## CoMoTa (I4mm)
EAM (force field) results
remark: doubtful: it relaxed to a cell whose proportions differ from the given one's by over 8%
V/N: 15.0 Å³/atom

## Fe2Pd6V (Fmmm), -1% uniaxial strain along [001]
r2SCAN results
remark: doubtful
V/N: 14.2 Å³/atom

## Hf2S8TaZr (P3m1)
r2SCAN+rVV10 results
V/N: 21.7 Å³/atom

## VWZn (P3m1)
r2SCAN results
V/N: 14.4 Å³/atom

## Ti2Cr2N3 (I4/mmm)
PET-OMat-S (machine-learned potential) results
V/N: 10.0 Å³/atom

## InAl5SbAs5 (Pmm2)
SevenNet-l3i5+D3(BJ) (machine-learned potential) results
V/N: 24.7 Å³/atom

## gamma-Ti3O5 (C2/c)
PET-MAD-S 1.6 (machine-learned potential) results
V/N: 10.6 Å³/atom
lab value: volume = 10.68 Å³/atom (300 K, diffraction)

## CaOSr3 (Pm-3m)
r2SCAN+rVV10 results
V/N: 33.3 Å³/atom

## CdMgO4Zn2 (Pm), +2% biaxial strain in the (010) plane
PBEsol results
V/N: 13.1 Å³/atom

## Al6FeGe2 (P-62m)
MACE-MPA-0 (machine-learned potential) results
V/N: 15.9 Å³/atom

## AgBiTe (C2/c)
HSE06 results
V/N: 30.7 Å³/atom

## Y2ZnIn (Imm2)
PET-MAD-S 1.6 (machine-learned potential) results
V/N: 24.8 Å³/atom

## Mg4Zn3O7 (R-3m), R-3m order with 14% unlike pairs
PBEsol results
V/N: 9.5 Å³/atom

## C6H2F4O2 (P21/c), at 3 GPa
rVV10 results
V/N: 9.2 Å³/atom

## Al6SSe5 (P3m1), +3% biaxial strain in the (0001) plane
HSE06+D3 results
V/N: 25.7 Å³/atom

## FeS3U (Cmcm)
PBEsol results
V/N: 15.8 Å³/atom